Calculated properties

We ran PBE0 on a neutral Ga-on-In antisite (site 1 of 7) in In7GaAs5Sb3 (R3m) (48-atom cell) and found that its computed widest gap near the Fermi level is 0.544 eV and its computed gap between filled and empty levels is 0.544 eV.
When BrCsF (I4/mmm) is calculated with DFT-PBEsol, the elastic constant C44 is 5.06 GPa, the Poisson's ratio (Hill average) is 0.325, the longitudinal speed of sound in a polycrystal is 2.653 km/s, the transverse speed of sound in a polycrystal is 1.352 km/s and the elastic Debye temperature is 145.3 K.
We ran PBEsol+DMFT on a (110)-cut slab of CoGaGe (about 10 Å thick (on the ordered crystal's own axes)) and found that its computed band gap is 0.00 eV.
When Nb2Rh (I4/mcm) is calculated with SCAN+rVV10 (remark: doubtful: it includes the strain energy of another functional's geometry), the formation energy is -0.35 eV per atom.
We ran DFT-r2SCAN on zinc-blende beryllium polonide (F-43m) and found that its bulk modulus is 51 GPa.
When Na2O12Sc2Sn3Ti (R3) is calculated with DFT-PBEsol, the volume is 11.8 Å³ per atom.
We ran SG4 on a (11-20)-oriented surface of AsBiHf4P2 (P-6m2) (9.3 Å film) and found that its density of states within about 0.2 eV of the Fermi level is 0.418 states/eV per atom.
When a neutral vacant oxygen site in C3OTi4 (Cmmm) (32-atom cell) is calculated with DFT-r2SCAN, the density of states within about 0.4 eV of the Fermi level is 0.301 states/eV per atom.
We ran DFT-HSE06 on copper incorporated on the palladium sublattice in In5PdZr (P4/mmm) (1 in 4) and found that its density of states within about 0.4 eV of the Fermi level is 0.400 states/eV per atom.
When a neutral vacant indium site (site 1 of 3) in Al5In3P6Sb2 (Cm) (48-atom cell, from the pure elements) is calculated with DFT-HSE06 (remark: doubtful: it includes the strain energy of another functional's geometry), the formation energy is 4.01 eV.
We ran DFT-HSE06 on a neutral Au vacancy in Nb6NiAu (Pm-3) (32-atom cell, from the pure elements) (remark: doubtful: it includes the strain energy of another functional's geometry) and found that its formation energy is 3.55 eV.
We ran r2SCAN+SOC on MgIr2In (P4/mmm) and found that its density of states within about 0.4 eV of the Fermi level is 0.370 states/eV per atom.
When a neutral I vacancy (site 2 of 5) in Cs2Hg3I8 (Cm) (26-atom cell) is calculated with DFT-PBEsol (remark: doubtful: the moment doesn't fit the electron count, so bands are partly filled on this k-mesh), the net spin moment of the cell is 0.833 μB and the largest spin moment on one atom is 0.213 μB.
We ran DFT-PBEsol on the (11-20) surface of MnPdS2 (R-3m) (6.2 Å film) and found that its work function is 5.10 eV.
When Al3Cu2La3 (P2_1/m) is calculated with DFT-PBEsol, the density of states within about 0.4 eV of the Fermi level is 0.751 states/eV per atom.
We ran r2SCAN+D3(BJ) on a neutral F interstitial in Ta2WVS8 (Pmm2) (24-atom cell) and found that its density of states within about 0.4 eV of the Fermi level is 0.422 states/eV per atom, its spin polarisation near the Fermi level is 5.61 %, its net spin moment of the cell is 0.949 μB and its largest spin moment on one atom is 0.632 μB.
We ran DFT-r2SCAN on the (110) surface of MgGa5 (C2/m) (14.7 Å film) and found that its density of states within about 0.2 eV of the Fermi level is 0.344 states/eV per atom.
When zinc incorporated on the copper sublattice in CuLaO3 (R-3c) (1 in 8) is calculated with DFT-r2SCAN, the lattice constant a is 5.496 Å, the lattice constant c is 13.21 Å, the mean distance from the doped site to its 6 nearest neighbours is 2.020 Å and the change in volume per atom is 0.628 %.
We ran MACE-MPA-0 (machine-learned potential) on PuRh3 (Pm-3m) and found that its volume is 16.5 Å³ per atom. Experiment gives it a volume of 16.51 Å³/atom (diffraction).
When CoFe2Ni4 (R3m) is calculated with MEAM (force field), the lowest optical phonon at the zone centre (negative if imaginary) is 57.34 cm⁻¹.
When Mo4Nb (I4/m) is calculated with DFT-PBEsol, the bulk modulus is 261 GPa.
When a (100)-oriented surface of AlFe6Ga2 (C2/m) (3.9 Å film) is calculated with DFT-HSE06, the largest spin moment on one atom is 3.332 μB.
When an ultrathin sheet of InS (indium monosulfide) is calculated with PBEsol+D3(BJ), the ionization energy is 6.17 eV.
We ran HISS+SOC on a (111)-oriented surface of H6RuSr2 (Fm-3m) (13.0 Å film) and found that its electron affinity is 0.68 eV.